Computed values

When Sr3CuAg2As3 (space group R32) is calculated with GGA-PBEsol, the bulk modulus B0 is 59 GPa.

We ran PET-OMAD-S (machine-learned potential) on La3Y (space group Pm-3m, cubic) and found that its bulk modulus B0 is 28 GPa.

When CaMgAl2 (space group Fm-3m) is calculated with GGA-PBEsol, the bulk modulus B0 is 44 GPa.

We ran GGA-PBEsol on BaCaW2O8 (space group I-4) and found that its bulk modulus B0 is 70 GPa.

We ran PBEsol0+SOC on ordered Mg0.2Cd0.8O (space group I-4, tetragonal) and found that its bulk modulus B0 is 119 GPa.

We ran GGA-PBEsol on CrRu2In (space group R-3m, rhombohedral) (remark: not the ground state) and found that its bulk modulus B0 is 225 GPa.

When Pt2Mo-type MoNi2 is calculated with PET-OMAD-S (machine-learned potential), the bulk modulus B0 is 241 GPa.

We ran PET-OMAD-S (machine-learned potential) on Ba3AsCl3 (space group Pm-3m) and found that its bulk modulus B0 is 29 GPa.

When CsClF (space group I4/mmm) is calculated with PET-MAD-S 1.6 (machine-learned potential), the bulk modulus B0 is 21 GPa.

When Cd3BeSeTe3 (space group R3m, rhombohedral) is calculated with PET-OMAD-S (machine-learned potential), the bulk modulus B0 is 46 GPa.

When K2PtS2 (space group Cmc2_1, orthorhombic) is calculated with PET-OMat-S (machine-learned potential), the bulk modulus B0 is 34 GPa.

When trigonal BaSi2 is calculated with r²SCAN, the bulk modulus B0 is 55 GPa. Experimentally, BaSi2 (Pnma) has a bulk modulus of 27.9 GPa.